Crystal; Space group; System; Method; Remark; Result; experiment
Na2Au2TeSe; Amm2; -; DFT-PBE; -; volume per atom 26 Å³/atom; -
ordered GaP₀.₄As₀.₄Sb₀.₂; Cm, #8; (010) facet, 4.0 Å film; DFT (LDA); -; E_vac − E_VBM 5.3 eV; -
Pd₂LaSb₂; P4/nmm, #129; neutral Sb vacancy (4-fold site), 30-atom cell, from the pure elements; PET-MAD-S 1.6 (machine-learned potential); -; defect formation energy 1.2 eV; -
ilmenite-type magnesium metastannate; -; Si on the Sn site, 1 in 8; PET-OMat-S (machine-learned potential); -; substitution energy -2.4 eV; -
SnGeSi2O8; Cmm2; neutral Ge-on-Si antisite (site 1 of 2), 24-atom cell, from the pure elements; DFT (LDA); doubtful: it includes the strain energy of another functional's geometry; defect formation energy 3.4 eV; -
Zr2SnPtS8; C2/m; sheet, 1 layer; PBE0@PBE; -; computed energy gap 2.5 eV; -
MoW₂Nb₂; Cm, #8; Zr on the Nb site (8-fold site), 25% Zr; DFT (LDA); -; density of states N(E) averaged over approximately EF ± 0.4 eV 0.706 states/eV per atom; -
ordered Mg₀.₅Zn₀.₅O; R3m, #160; neutral interstitial O, 28-atom cell; HSE06@PBE; -; "computed widest DOS gap near the Fermi level EF 3.673 eV; computed gap between the highest occupied and lowest unoccupied levels 3.673 eV"; Mg0.5Zn0.5O (alloy, P63mc): band gap 4.5 eV (film)
MgSn3O4; Cm; -; PBE+D3(BJ); -; volume per atom 16 Å³/atom; -
CdPbS₂; R3̄m, #166; Bi on the Pb site, 1 in 7; PET-MAD-S 1.6 (machine-learned potential); -; substitution energy 0.8 eV; -
SnSi₄C₃Ge₂; P3m1, #156; neutral C vacancy (site 2 of 3), 30-atom cell; WC; -; density of states N(E) averaged over approximately EF ± 0.4 eV 0.199 states/eV per atom; -
1T-SnSe2; P-3m1; sheet, 2 layers; PBE+D3(BJ); -; "average distance from each atom to its closest neighbor 2.730 Å; z_max − z_min of the atomic positions 9.195 Å; avg. interlayer spacing 6.000 Å"; -
Ca2N; R-3m; (11-20) surface, 8.9 Å film; DFT (LDA); doubtful: it includes the strain energy of another functional's geometry; E_surf 1.0 J/m²; -
AgLiBaGeSe₄; I4̄, #82; In on the Ge site, 1 in 4; DFT-PBEsol; -; "computed widest DOS gap near the Fermi level EF 0.679 eV; computed gap between the highest occupied and lowest unoccupied levels 0.000 eV"; -
bcc iron; -; substitutional Co atom, 1 in 32; DFT (LDA); doubtful; "density of states N(E) averaged over approximately EF ± 0.4 eV 0.983 states/eV per atom; net magnetic moment of the simulation cell (spin only) 66.61 Bohr magnetons"; -
zinc-blende Si₀.₅Ge₀.₅; F4̄3m, #216; neutral interstitial Ge, 32-atom cell, Si-rich; PET-MAD-S 1.6 (machine-learned potential); -; defect formation energy 3.9 eV; -